Compound & Symmetry & Case & Functional & Remark & Result & measured \\
\hline
NiPdPt$_{2}$Ge$_{4}$ & Pm & uniaxial strain ε = -3% along [001] & DFT (PBEsol) & - & longest distance from Ge to its first shell of neighbours 2.907 Å; mean transverse strain 1.074 % & - \\
In$_{2}$BP$_{2}$As & Imm2 & - & PBEsol+D3 & - & volume 20 Å³ per atom & - \\
Sr$_{2}$OBr$_{2}$ & Cmmm & - & DFT (PBE) & - & lowest optical phonon at the zone centre (negative if imaginary) -30.66 cm⁻¹ & - \\
ordered Al$_{0.25}$Ga$_{0.75}$P & P$\bar{4}$3m & (001) biaxial strain, ε = -1.2% & HSE06@PBE & - & calculated band gap 2.1 eV & - \\
Ga4PAs2Sb & Cm & - & DFT (PBEsol) & doubtful & shear modulus (Hill average) 39.65 GPa; Young's modulus (Hill average) 98.80 GPa; Poisson's ratio (Hill average) 0.246; Vickers hardness (empirical estimate) 5.987 GPa; longitudinal speed of sound in a polycrystal 4.775 km/s; transverse speed of sound in a polycrystal 2.772 km/s & - \\
Ni3AuIn2 & P-3m1 & - & MACE-MPA-0 (machine-learned potential) & - & formation energy -0.1 eV per atom & - \\
AlB$_{5}$N$_{6}$ & R32 & (0001) biaxial strain, ε = -2% & revPBE+D3(BJ) & - & hole mass (harmonic mean over directions) 0.984 m_e & - \\
InYN$_{2}$ & R$\bar{3}$m & - & DFT (LDA) & - & electron effective mass 0.20 electron masses & - \\
Ga$_{5}$Ag$_{3}$ & Amm2 & - & DFT (PBE) & doubtful & density of states within about 0.2 eV of the Fermi level 0.303 states/eV per atom & - \\
AlIn$_{5}$P$_{5}$As & P3m1 & +2.4% strain along [1$\bar{1}$00], no Poisson relaxation & DFT (PBEsol) & - & calculated smallest direct gap 0.291 eV & - \\
Al$_{2}$PBi & P3m1 & (11$\bar{2}$0) biaxial strain, ε = +2.4% & DFT (PBEsol) & - & energy relative to the unstrained cell 10.07 meV/atom; mean in-plane stress, positive in tension 2.596 GPa & - \\
K7CrSb4 & Pmn21 & - & DFT (PBE) & - & largest spin moment on one atom 2.420 μB & - \\
titanium nitride & - & - & PET-OMat-S (machine-learned potential) & - & bulk modulus 278 GPa & bulk modulus 277 GPa \\
NiCo$_{3}$Fe$_{4}$ & P4/mmm & P4/mmm configuration, 50% heteroatomic pairs & DFT (PBE) & - & density of states within about 0.4 eV of the Fermi level 0.945 states/eV per atom; spin polarisation near the Fermi level -67.63 %; largest spin moment on one atom 2.774 μB; energy relative to the Im-3m order 0.443 meV/atom & - \\
Ruddlesden–Popper TiLaKO$_{4}$ & - & (001) biaxial strain, ε = +0.8% & DFT (PBEsol) & - & energy relative to the unstrained cell 0.841 meV/atom; mean in-plane stress, positive in tension 1.338 GPa & - \\
rutile tin dioxide & P4$_{2}$/mnm & +3.6% shear, axes [001] and [100] & DFT (LDA) & - & lowest optical phonon at the zone centre (negative if imaginary) 98.61 cm⁻¹ & - \\
In$_{3}$Cd$_{6}$Co$_{2}$K & P6/mmm & - & DFT (PBE) & - & largest spin moment on one atom 0.710 μB & - \\
Au$_{5}$HBr$_{4}$ & I4/mmm & - & rVV10 & - & lowest optical phonon at the zone centre (negative if imaginary) -537.9 cm⁻¹ & - \\
YGe$_{2}$SbSe$_{5}$ & P3m1 & - & DFT (LDA) & doubtful: it includes the strain energy of another functional's geometry & formation energy -0.7 eV per atom & - \\
GeYSbS$_{4}$ & I$\bar{4}$m2 & - & MACE-MPA-0 (machine-learned potential) & - & lowest optical phonon at the zone centre (negative if imaginary) -177.8 cm⁻¹ & - \\
β-zirconium nitride chloride & - & (0001) biaxial strain, ε = -4.5% & DFT (r2SCAN) & - & calculated smallest direct gap 2.937 eV & unstrained ZrNCl (R-3m): smallest direct gap 3.4 eV (at an unstated temperature, by optical absorption) \\
IrCo & R-3m & - & DFT (PBE) & not the ground state & lattice constant a 2.663 Å; lattice constant c 12.62 Å; density 16.14 g/cm³; mean distance to the nearest neighbour 2.606 Å; shortest distance from Co to its first shell of neighbours 2.606 Å; longest distance from Co to its first shell of neighbours 2.663 Å & - \\
nickel monoaluminide & R$\bar{3}$m & - & DFT (LDA) & - & volume 12 Å³ per atom & NiAl (Pm-3m): volume 11.96 Å³/atom (diffraction) \\
CsCl-type AgBr & Pm-3m & - & DFT (PBEsol) & doubtful & density of states within about 0.2 eV of the Fermi level 0.021 states/eV per atom & - \\